In the lab, NbC (Fm-3m) shows a resistivity of 19 μΩ cm and a resistivity of 35 μΩ cm (295 K, handbook value). In the lab, NbC (rock salt, Fm-3m) shows an electron–phonon coupling constant of 0.6 (powder, by McMillan's formula, specific heat and Tc with McMillan formula).
Q: What does DFT (PBEsol) give for hexagonal NbC (niobium carbide) (space group P6₃/mmc)?
A: The resistivity from phonons at 300 K (in the basal plane) is 50.57 μΩ cm, the resistivity from phonons at 300 K (along c) is 19.00 μΩ cm, the electron-phonon coupling constant λ is 0.946 and the electrons' mean free path at 300 K is 3.418 nm.

Q: What does DFT (PBEsol) give for tetragonal CaNiBN (space group P4/nmm)?
A: The resistivity from phonons at 300 K (in the basal plane) is 30.04 μΩ cm, the resistivity from phonons at 300 K (along c) is 129.5 μΩ cm, the electron-phonon coupling constant λ is 0.286 and the electrons' mean free path at 300 K is 12.39 nm.